Simulation summary

Formula & Space group & System & Functional & Remark & Result & experiment \\
\hline
SrFe2NAs & Cmcm & (100) surface, 5.8 Å film & PBEsol+DMFT & - & largest local d moment surviving at long times in the paramagnet 1.391 μ_B; maximum equal-time d-shell moment 2.147 μ_B; quasiparticle mass enhancement factor m*/m_b 2.653 & - \\
Co-Ni compound CoNi4 & I4/m & (101) surface, 8.8 Å film & DFT-r2SCAN & - & ⟨d_NN⟩ 2.389 Å; slab thickness between the outermost nuclei 7.989 Å; smallest interatomic separation 2.332 Å & - \\
W-Cr compound WCr2 & P63/mmc & - & DFT-PBEsol & - & elastic constant C33 428.3 GPa; elastic constant C44 86.70 GPa; Poisson's ratio (Voigt–Reuss–Hill average) 0.367; longitudinal wave speed c_L in a polycrystal 5.758 km/s; aggregate shear-wave velocity V_S 2.640 km/s; Debye temperature from elastic wave velocities 379.2 K & - \\
europium lanthanum iodide (EuLaI4) & C2/c & Sr_Eu center, 1 in 4 & DFT-r2SCAN & doubtful & average DOS within approximately ±0.4 eV of the Fermi level 0.350 states/eV per atom & - \\
strontium palladium antimonide (SrPd6Sb4) & P-6m2 & neutral V_Pd center (11-fold site), 33-atom cell, from the pure elements & GAM & - & formation energy 0.98 eV & - \\
HfTaNb4B8 & C2/m & - & DFT-PBEsol & - & average DOS within approximately ±0.4 eV of the Fermi level 0.247 states/eV per atom; excess enthalpy over a mechanical mixture of Immm HfNb2B4 and Immm TaNb2B4 -2.568 meV atom⁻¹ & - \\
Sr2CdTeO6 & C2/m & (010) surface, 11.5 Å film & DFT-r2SCAN & - & calculated VBM–CBM gap 1.91 eV & bulk Sr2CdTeO6 (P21/c): band gap 3.8 eV (powder, diffuse reflectance) \\
Hf2ZrNiPd3As4 & Cm & - & DFT-HSE06 & - & ρ 8.835 g/cc; ⟨d_NN⟩ 2.512 Å; unit-cell edge length a 8.493 Å; cell length b 8.456 Å; unit cell dimension c 7.203 Å; lattice angle β of the conventional cell 125.1 deg & - \\
Ca2CuO3 & Immm & Y substituting for Ca, 10% Y & DFT-r2SCAN & - & average DOS within approximately ±0.4 eV of the Fermi level 0.174 states/eV per atom & - \\
ordered In0.5Ga0.5AlS3 & R3 & - & DFT-r2SCAN & - & hole effective mass (harmonic mean over directions) 0.665 mₑ; highest Gamma-point phonon wavenumber of the calculated cell 381.8 cm-1; excess enthalpy over a mechanical mixture of R3c InAlS3 and R3c GaAlS3 5.251 meV atom⁻¹ & - \\
Sr-Au-Zn compound SrAu2Zn2 & I4/mmm & (100) surface, 6.3 Å film & DFT-r2SCAN & - & surface energy 0.87 J m-2 & - \\
TiWN & I41md & (110) surface, 8.9 Å film & DFT-PBEsol & - & average DOS within approximately ±0.2 eV of the Fermi level 0.749 states/eV per atom & - \\
indium niobium oxide (InNbO3) & R-3 & - & rVV10 & - & volume per atom 17.4 Å3/atom & - \\
ordered Mg1.5Zn0.5IrSi & P3m1 & Cu_Mg center (next to 4 Ir, 4 Mg and 3 Si), 1 in 12 & optB88-vdW & - & average DOS within approximately ±0.4 eV of the Fermi level 0.305 states/eV per atom & - \\
Pd-Ag-Ga compound Pd2AgGa & - & film, in (110) orientation,, about 8 Å thick, with Li for the outermost Ag & DFT-PBEsol & doubtful & average DOS within approximately ±0.2 eV of the Fermi level 0.332 states/eV per atom & - \\
mercury zinc telluride (Hg2ZnTe3) & I-4m2 & - & DFT-PBEsol & - & calculated energy separation between the highest filled and lowest empty states 0.000 eV & - \\
copper cadmium gallium sulfide (CuCd2GaS4) & Cm & (010) surface, 9.7 Å film & r2SCAN+D3(BJ)-ATM & - & EA 3.96 eV & - \\
molybdenum platinum silicide (Mo12PtSi3) & Pmmm & neutral V_Mo center (site 4 of 5), 32-atom cell, from the pure elements & r2SCAN+SOC & doubtful: it includes the strain energy of another functional's geometry & formation energy 2.68 eV & - \\
yttrium scandium indium nitride (YSc5InN7) & Cm & neutral Y_Sc center (site 3 of 5), 28-atom cell & PBE0-1/3 & - & calculated widest band gap in the vicinity of the Fermi level 2.883 eV; calculated energy separation between the highest filled and lowest empty states 2.883 eV & - \\
Cs2IrFCl5 & I4mm & (100) surface, 10.7 Å film & HSE03 & doubtful: this k-mesh is coarse for a metal & EA 6.01 eV & - \\
Co-Ag-Cu compound CoAgCu3 & I4mm & neutral Ag_Co center, 25-atom cell & PBEsol+DMFT & - & largest local d moment surviving at long times in the paramagnet 1.297 μ_B; maximum equal-time d-shell moment 1.711 μ_B & - \\
VTe5 & - & Br substituting for Te (6-fold site) in a sheet, 1 in 30 & BEEF-vdW & doubtful & work function Φ 4.52 eV & - \\
SrRhCoSi2 & I-4m2 & - & DFT-r2SCAN & - & unit-cell edge length a 4.022 Å; unit cell dimension c 10.67 Å & - \\
Mg2GeO4 & Fd-3m & Bi substituting for Ge, 1 in 8 & r2SCAN+D3(BJ)-ATM & - & substitution energy 3.55 eV & - \\